Computed values

Measurements on ZnS (zincblende, F-43m) find an electron affinity of 3.9 eV. HSE06@PBE predicts that the (11-20) surface of wurtzite ZnS in P63mc (5.7 Å film) has an EA of 3.05 eV. rev-vdW-DF2 predicts that a neutral vacancy on the Pt sublattice in pyrite-type platinum diantimonide (24-atom cell, Sb-rich) (remark: doubtful: it includes the strain energy of another functional's geometry) has a formation enthalpy of 1.63 eV. PBEsol+D3 gives a (100) slab of rutile magnesium fluoride in P42/mnm (4.7 Å film) a surface energy γ of 1.00 J/m². HSEsol predicts that the (010) surface of HfTiO4 in P21/m (5.8 Å film) has a VBM depth below vacuum of 8.76 eV. DFT-LDA gives a (0001) slab of trigonal yttrium oxyfluoride (6.3 Å film) (remark: doubtful: it includes the strain energy of another functional's geometry) a surface energy γ of 1.27 J/m². GGA-PBE predicts that a (110) slab of ScHfCo2 in Fm-3m (4.4 Å film) has an average DOS within approximately ±0.2 eV of the Fermi level of 0.947 states/eV per atom and a largest atomic spin magnetic moment of 0.000 Bohr magnetons. r²SCAN predicts that a (001) slab of B1 calcium telluride (12.6 Å film) (remark: doubtful: it includes the strain energy of another functional's geometry) has a surface energy γ of 0.33 J/m². vdW-DF2 predicts that a (11-20) slab of Mn2SSe in P3m1 (8.0 Å film) (remark: not the ground state; doubtful) has an average DOS within approximately ±0.2 eV of the Fermi level of 0.427 states/eV per atom and a spin polarisation in the vicinity of the Fermi level of -22.63 %. As measured, Au (Fm-3m) has a work function of 5.31 eV ((111) face). PBE+D3(BJ) gives the (111) surface of Au in Im-3m (8.6 Å film) an electron work function of 4.97 eV. GGA-PBEsol gives a (100) slab of FeB-type titanium monosilicide (12.9 Å film) a surface energy γ of 2.59 J/m². GGA-PBEsol predicts that L12 Fe3Ni has a net spin moment of 1.45 μB per atom. r²SCAN predicts that MnP-type WP in Pnma has a ΔHf of -0.39 eV per atom. r²SCAN gives Ba3Pb2Ge7 in C2/m (remark: doubtful) an average DOS within approximately ±0.4 eV of the Fermi level of 0.457 states/eV per atom. DFT-LDA predicts that a P-on-S substitution (site 2 of 4) in W3MoS8 in Pmm2 (1 in 16) (remark: doubtful: it includes the strain energy of another functional's geometry) has a substitution energy of 2.07 eV. PET-MAD-S 1.6 (machine-learned potential) gives an As-on-S substitution (site 2 of 3) in ZrTiS3Se in P3m1 (1 in 12) (remark: doubtful: it includes the strain energy of another functional's geometry) a substitution energy of 2.58 eV. PBE+D3 predicts that BiSbSeTe2 in Pm (remark: doubtful: it includes the strain energy of another functional's geometry) has a ΔHf of -0.23 eV per atom.